Computed values

Crystal, Space group, System, Functional, Remark, Result, expt.
tetragonal bilayer Ruddlesden–Popper La3Ni2O7, -, -, HSE06 hybrid DFT, -, D(E) averaged from about 0.4 eV below to about 0.4 eV above EF 0.078 states/eV per atom; spin polarization P close to the Fermi level 100 %; largest local magnetic moment (spin contribution) 1.456 μ_B, "La3Ni2O7 (Cmcm): ordered moment 0.66 μB (powder, for Ni, 4 K, muon spin rotation)"
Ba3CaRu2Se9, P-3m1, -, DFT-LDA, -, D(E) averaged from about 0.4 eV below to about 0.4 eV above EF 0.857 states/eV per atom, -
CuTlSeS, P-4, -, r2SCAN meta-GGA, -, D(E) averaged from about 0.4 eV below to about 0.4 eV above EF 0.162 states/eV per atom, -
FeAlO4, P2_1/c, keeping the RuAlO4 lattice, BEEF-vdW, -, D(E) averaged from about 0.4 eV below to about 0.4 eV above EF 0.319 states/eV per atom; spin polarization P close to the Fermi level -54.52 %; largest local magnetic moment (spin contribution) 2.161 μ_B, -
Ta6HfRu, Fmmm, -, v2-sregTM, -, D(E) averaged from about 0.4 eV below to about 0.4 eV above EF 1.014 states/eV per atom, -
Pb7Si2C3, P3m1, -, DFT (PBEsol), -, D(E) averaged from about 0.4 eV below to about 0.4 eV above EF 0.412 states/eV per atom, -
FeCo6Ga3, P2_1/m, +3% strain applied along the [100] axis, DFT (PBEsol), -, D(E) averaged from about 0.4 eV below to about 0.4 eV above EF 0.849 states/eV per atom; spin polarization P close to the Fermi level -42.24 %; largest local magnetic moment (spin contribution) 2.756 μ_B; total energy per atom referenced to zero strain 6.014 meV atom⁻¹; uniaxial stress (tension positive) 5.481 GPa, -
Mn3CoRuGe3, P6_322, -, r2SCAN meta-GGA, -, D(E) averaged from about 0.4 eV below to about 0.4 eV above EF 0.634 states/eV per atom; spin polarization P close to the Fermi level -45.96 %; largest local magnetic moment (spin contribution) 3.519 μ_B, -
Hf2Zr6ON, I4/mmm, -, DFT (PBEsol), -, D(E) averaged from about 0.4 eV below to about 0.4 eV above EF 0.804 states/eV per atom, -
Zr4Ir4Si3Ge, Pm, -1.5% strain applied along the [100] axis, HISS, "doubtful: the cells may be in different spin or electronic states, so their differences needn't come from the stated change", D(E) averaged from about 0.4 eV below to about 0.4 eV above EF 0.365 states/eV per atom; total energy per atom referenced to zero strain 3.402 meV atom⁻¹; uniaxial stress (tension positive) -4.735 GPa, -
MgY2Zn2Cd2, P-1, "ordered, space group P-1, 43% unlike pairs", r2SCAN meta-GGA, -, D(E) averaged from about 0.4 eV below to about 0.4 eV above EF 0.562 states/eV per atom; relative energy vs. C2/m ordering 18.35 meV atom⁻¹, -
SrCa2Cr3Ni3P6, F222, under 3 GPa, DFT-LDA, -, D(E) averaged from about 0.4 eV below to about 0.4 eV above EF 0.631 states/eV per atom, -
MgIr2C6, Cmmm, -, DFT-LDA, -, D(E) averaged from about 0.4 eV below to about 0.4 eV above EF 0.587 states/eV per atom, -
Sr3FeBi2O9, P-3m1, -, HSE06 hybrid DFT, -, D(E) averaged from about 0.4 eV below to about 0.4 eV above EF 0.058 states/eV per atom; spin polarization P close to the Fermi level -38.40 %; largest local magnetic moment (spin contribution) 4.095 μ_B, -
Sr4In3AuN4, I4mm, (001)-plane biaxial strain: +0.75%, r2SCAN meta-GGA, -, D(E) averaged from about 0.4 eV below to about 0.4 eV above EF 0.344 states/eV per atom; total energy per atom referenced to zero strain 0.737 meV atom⁻¹; average in-plane stress (tensile positive) 0.923 GPa, -
trirutile MnSb2O6, -, -, TM, not the ground state, D(E) averaged from about 0.4 eV below to about 0.4 eV above EF 0.145 states/eV per atom; spin polarization P close to the Fermi level 80.33 %; largest local magnetic moment (spin contribution) 4.337 μ_B, "MnSb2O6 (P321): ordered moment 4.6 μB (for Mn, at 2.6 K, by neutron diffraction, on a powder)"
BaSrSi4, P6/mmm, -, DFT-LDA, -, D(E) averaged from about 0.4 eV below to about 0.4 eV above EF 0.510 states/eV per atom, -
TaNb2MoS8, P-6m2, -, GFN1-xTB (tight binding), doubtful: it relaxed to a cell whose proportions differ from the given one's by over 8%, D(E) averaged from about 0.4 eV below to about 0.4 eV above EF 0.664 states/eV per atom, -
MnFeCo3Ni3, Cccm, -, vdW-DF2, -, D(E) averaged from about 0.4 eV below to about 0.4 eV above EF 1.290 states/eV per atom; spin polarization P close to the Fermi level -24.05 %; largest local magnetic moment (spin contribution) 3.073 μ_B; relative energy vs. C2/m ordering 1.510 meV atom⁻¹, -
Mo4CrSi3, I4/mcm, (100)-plane biaxial strain: +0.5%, r2SCAN meta-GGA, -, D(E) averaged from about 0.4 eV below to about 0.4 eV above EF 0.663 states/eV per atom; total energy per atom referenced to zero strain 0.934 meV atom⁻¹; average in-plane stress (tensile positive) 2.272 GPa, -
TaNbWMo, P-43m, -, HSE12s, -, D(E) averaged from about 0.4 eV below to about 0.4 eV above EF 0.658 states/eV per atom, -
MnAuZn6, P4/mmm, magnetic ordering: ferromagnetic, DFT (PBEsol), -, D(E) averaged from about 0.4 eV below to about 0.4 eV above EF 0.352 states/eV per atom; spin polarization P close to the Fermi level -21.35 %; largest local magnetic moment (spin contribution) 2.800 μ_B, -
Ti2TaNbO8, Pnc2, under 12 GPa, r2SCAN meta-GGA, -, D(E) averaged from about 0.4 eV below to about 0.4 eV above EF 0.387 states/eV per atom; spin polarization P close to the Fermi level 68.37 %; largest local magnetic moment (spin contribution) 0.647 μ_B, -
Zr8C4O, P-4m2, "+1.5% biaxial strain parallel to (001), zero out-of-plane strain", DFT-LDA, -, D(E) averaged from about 0.4 eV below to about 0.4 eV above EF 0.576 states/eV per atom, -
AgGe2Te3, C2/c, (010)-plane biaxial strain: +2%, DFT (PBEsol), -, D(E) averaged from about 0.4 eV below to about 0.4 eV above EF 0.439 states/eV per atom; total energy per atom referenced to zero strain 5.863 meV atom⁻¹; average in-plane stress (tensile positive) 1.911 GPa, -
Nb4V4Ru4Al3Ga, P-43m, -, r2SCAN meta-GGA, -, D(E) averaged from about 0.4 eV below to about 0.4 eV above EF 0.176 states/eV per atom; spin polarization P close to the Fermi level -27.34 %; largest local magnetic moment (spin contribution) 2.333 μ_B, -
Zn3GaFeO6, R3m, -, EV93, -, D(E) averaged from about 0.4 eV below to about 0.4 eV above EF 0.226 states/eV per atom; spin polarization P close to the Fermi level -65.11 %; largest local magnetic moment (spin contribution) 2.408 μ_B, -
Ni2Si, Pnma, "-2.25% biaxial strain parallel to (100), zero out-of-plane strain", DFT (PBEsol), -, D(E) averaged from about 0.4 eV below to about 0.4 eV above EF 0.385 states/eV per atom; total energy per atom referenced to zero strain 19.33 meV atom⁻¹; average in-plane stress (tensile positive) -13.82 GPa, -
ScCoBC, Pm, "ordered, space group Pm, 100% unlike pairs", HSE06 hybrid DFT, -, D(E) averaged from about 0.4 eV below to about 0.4 eV above EF 0.376 states/eV per atom, -
SrCa5Pt3Li3, Cm, under 1 GPa, r2SCAN+SOC, "doubtful: the average over energy may be far from the value at the Fermi level itself, and can even change the other way", D(E) averaged from about 0.4 eV below to about 0.4 eV above EF 0.523 states/eV per atom, -
TiZn7, R-3m, keeping the MnZn7 lattice, DFT (PBEsol), -, D(E) averaged from about 0.4 eV below to about 0.4 eV above EF 0.579 states/eV per atom, -
Mo3InO9, P6mm, -, r2SCAN meta-GGA, -, D(E) averaged from about 0.4 eV below to about 0.4 eV above EF 0.203 states/eV per atom; spin polarization P close to the Fermi level 67.59 %; largest local magnetic moment (spin contribution) 0.326 μ_B, -